- K3BAs2 in C2/c, (110) surface, 6.3 Å film: r²SCAN E_vac − E_CBM 1.40 eV
- mitrofanovite Pt3Te4 in R-3m, titanium dopant on a platinum site (next to 6 Te), 1/12 substitution: r²SCAN average DOS within approximately ±0.4 eV of the Fermi level 0.412 states/eV per atom, spin polarization near the Fermi level 7.03 %, net magnetic moment of the simulation cell (spin only) 0.247 Bohr magnetons, maximum local spin moment 0.256 Bohr magnetons
- monoclinic RuTa3Se8 in Cm, antimony dopant on a selenium site (site 3 of 4), 1/16 substitution: rVV10 (remark: doubtful: it relaxed to a cell whose proportions differ from the given one's by over 8%) ΔE_sub 2.09 eV
- cubic RhIrY2 in Fm-3m, silver dopant on an iridium site, 1/8 substitution: optPBE-vdW average DOS within approximately ±0.4 eV of the Fermi level 0.455 states/eV per atom
- YPt2Si in Pnma, (100) surface, 7.3 Å film: v2-sregTM average DOS within approximately ±0.2 eV of the Fermi level 0.709 states/eV per atom
- tetragonal Cd2SSe in P-4m2: optB88-vdW calculated widest gap in the density of states around E_F 0.616 eV, calculated occupied-unoccupied gap 0.616 eV
- WGa2SbO8 in Cmmm: N12 (remark: doubtful: a missing or small moment may come from starting with too little spin, or none) average DOS within approximately ±0.4 eV of the Fermi level 0.135 states/eV per atom
- brownmillerite-type In2Sr2O5, manganese dopant on an indium site (6-fold site), 1/8 substitution: r²SCAN net magnetic moment of the simulation cell (spin only) 4 Bohr magnetons, maximum local spin moment 3.414 Bohr magnetons
- monoclinic RuSr2NaO6 in P2_1/c, neutral strontium-on-sodium antisite, simulation box of 40 atoms: r²SCAN net magnetic moment of the simulation cell (spin only) 5 Bohr magnetons, maximum local spin moment 0.801 Bohr magnetons
- cubic Re3As7 in Im-3m, germanium dopant on an arsenic site (next to 1 As and 3 Re), 1/28 substitution: HSE average DOS within approximately ±0.4 eV of the Fermi level 0.336 states/eV per atom
- Ba5Ta4O15 in P-3m1, Na substituting for Ba (site 1 of 3), 1 in 5: HSE (remark: doubtful: the k-mesh, or the interpolation on it, may be too coarse) calculated widest gap in the density of states around E_F 4.076 eV [experiment: undoped Ba5Ta4O15 (P-3m1): band gap = 3.98 eV (powder, UV-vis diffuse reflectance)]
- trigonal Cu7Ni2(10-10) surface in P-31m, 3.7-Å-thick slab: r²SCAN specific surface energy 2.03 J m⁻²
- Cd3ZnSe2Te2 in Pm, neutral Te vacancy (next to 2 Cd and 2 Zn), 32-atom cell, from the pure elements: GGA-PBEsol defect formation enthalpy ΔH_f 2.58 eV
- tetragonal Ir3Fe in P4/mmm, yttrium dopant on an iridium site (site 2 of 2), 1/24 substitution: PBEsol+DMFT long-time d-shell moment in the paramagnet (maximum over sites) 1.019 Bohr magnetons, largest instantaneous d-electron local moment 2.127 Bohr magnetons
- tetragonal Ti2Zr3Mg in P4/mmm, manganese dopant on a magnesium site, 1/4 substitution: GGA-PBEsol ΔE_sub 1.11 eV
- CuAl2-type NiTa2 in I4/mcm: r2SCAN+rVV10 average DOS within approximately ±0.4 eV of the Fermi level 0.833 states/eV per atom
- WO2F2, niobium dopant on a tungsten site in a sheet, with 25% niobium: HSE E_vac − E_CBM 8.44 eV
- tetragonal Al2Cu2Co in I4mm: vdW-DF2 magnetic moment 0.06 μB per atom
- tetragonal VN(110) surface in I4_1md, 6.6-Å-thick slab: HISS valence band maximum below the vacuum level 3.72 eV
- tetragonal AlTlAg2S4 in I-4, silicon dopant on an aluminum site, 1/4 substitution: MS-PBEl (remark: doubtful: it includes the strain energy of another functional's geometry) ΔE_sub 1.74 eV
- Sr2LaFeO6 in Fm-3m: HSE (remark: not the ground state; doubtful: two programs disagree under PBEsol) calculated energy gap 2.13 eV
- cubic PbS2(110) surface in Pa-3, 9.7-Å-thick slab: HSE calculated energy gap 1.97 eV
- VMn2Zn in P4/mmm: GGA-PBEsol (remark: doubtful) polycrystalline longitudinal elastic wave velocity v_l 6.170 km s⁻¹, transverse elastic wave velocity in the polycrystal 3.470 km s⁻¹, Θ_D (elastic) 501.8 K
- triclinic Zn4As7P in P1: HSE hole conductivity effective mass (directional harmonic mean) 0.458 m_e, median energy of optical transitions 4.638 eV